r²SCAN run on LiAgZn4Al2O8 (P21/c) finished: heat of formation = -2.06 eV/atom
r²SCAN run on AlV2O4 (R3m) finished: heat of formation = -2.77 eV/atom
r²SCAN run on Pt4Cu5 (I4/mmm) finished: cell volume per atom = 13.4 Å³ per atom
r2SCAN+rVV10 run on As2TeSe2 (C2/m) finished: shear modulus of elasticity = 18 GPa, Young's modulus = 45 GPa
r²SCAN run on Ba3PbO (Imma) finished: magnetic moment = 0.00 μB/atom
r2SCAN+rVV10 run on In2SbS2 (P-3m1) finished: shear modulus of elasticity = 16 GPa, Young's modulus = 40 GPa
r²SCAN run on Heusler Pd2MnSb (Fm-3m) finished: maximum on-site magnetic moment = 4.27 μ_B, magnetization = 0.78 T, abs((N_↑ − N_↓)/(N_↑ + N_↓)) at EF = 9 %, magnetic energy difference ΔE = E_other − EFM (lowest-energy other order) = 24 meV per magnetic atom [measured: ordered moment 4.4 μB (for Mn, magnetic and neutron diffraction study), saturation moment per atom 1.1 μB (L2_1 Heusler)]
PBEsol run on RaRhCu (Imma) finished: heat of formation = 0.07 eV/atom
the study of adsorption in HSE06+D4 (starting from r2SCAN's structures) run on CoAu7Bi4Sb12 (01-12) (R-3) finished: ΔE_ads(COOH) at the HSE06-D4 level = -0.84 eV, ΔE_ads(HCOO) at the HSE06-D4 level = -1.11 eV, ΔEad(COOH) − ΔEad(HCOO) from D4-corrected HSE06 = 0.27 eV
r²SCAN run on Ca10As2S7 (105) (C2/m) (remark: may be polar) finished: surface energy per unit area = 0.59 J m-2
G0W0 with spin-orbit coupling run on LiZn2BO4 (Pmn21) finished: computed band-gap energy = 5.75 eV
the study of adsorption in HSE06 (starting from r2SCAN+rVV10's structures) run on VMnSn2Sb2 (010) (F222) finished: DFT-HSE06 adsorption energy of atomic hydrogen = 0.02 eV
r²SCAN run on C49 HfSi2 (Cmcm), (001) surface finished: work function φ = 4.37 eV [measured: HfSi2 (Cmcm): work function 4.51 eV (298 K)]
a learned potential, on a structure that the potential relaxed and DFT didn't run on NaHfTaV2Ge2O (P4/nmm) finished: mean atomic volume of the structure optimised with a machine-learned potential and not with DFT = 15.61 Å³ per atom, energy of formation ΔEf from a machine-learned interatomic potential at the geometry optimized with that potential rather than DFT = -0.979 eV/atom, energy relative to competing phases from a machine-learning potential, on a geometry optimized with the potential but not with DFT = 140 meV/atom
r²SCAN run on LiCd12Zn3HTe15 (10-11) (R3m) (remark: perhaps lowered by a distortion) finished: surface energy per unit area = 0.23 J m-2
r²SCAN run on BaAu3Ga4 (P4/mmm) finished: heat of formation = -0.49 eV/atom